DFT results

Experimentally, AgTaO3 (R3c) has a volume of 12.10 Å³/atom (diffraction). r2SCAN meta-GGA predicts that rhombohedral silver tantalate (space group R3c) has a mean atomic volume of 12 A^3/atom. r2SCAN meta-GGA gives MgCo2Al9 (space group P6/mmm) a density of states at the Fermi level of 0.27 per eV per atom. r2SCAN+rVV10 gives C32H30Cl2N6Pd (space group C2) an average Bader volume of N of 11.3 Å3, an average Bader volume of H of 6.5 Å3, an average Bader volume of Pd of 20.6 Å3, an average Bader volume of C of 11.0 Å3 and an average Bader volume of Cl of 30.2 Å3. r2SCAN meta-GGA gives HfMnAu6 (space group C2/m) a density of states at the Fermi level of 0.33 per eV per atom. r2SCAN meta-GGA predicts that Mg4Ag2Au (space group R-3m) has an average Bader volume of Mg of 7.3 Å3, an average Bader volume of Ag of 37.6 Å3 and an average Bader volume of Au of 32.9 Å3. r2SCAN meta-GGA gives La4Ni2Al5 (space group P2/m) a La 5d projected DOS at the Fermi level (states/eV per La atom) of 0.82, a La 4f projected DOS at the Fermi level (states/eV per La atom) of 0.10, a Ni 3d projected DOS at the Fermi level (states/eV per Ni atom) of 0.33 and an Al 3p projected DOS at the Fermi level (states/eV per Al atom) of 0.52. r2SCAN meta-GGA gives Ni13In9 (space group C2/m) a NN Ni–In separation of 2.51 Å and a Ni–Ni nearest-neighbor distance of 2.60 Å. r2SCAN+rVV10 predicts that Ti3TaTe8 (space group R-3m) has a Ti 3d electron count per atom (filled states) of 2.8, a centroid of the occupied Ti 3d PDOS (EF = 0) of -2.34 eV, a Ta 5d electron count per atom (filled states) of 4.0, a centroid of the occupied Ta 5d PDOS (EF = 0) of -2.93 eV, a Te 5s electron count per atom (filled states) of 1.8 and a centroid of the occupied Te 5s PDOS (EF = 0) of -11.33 eV.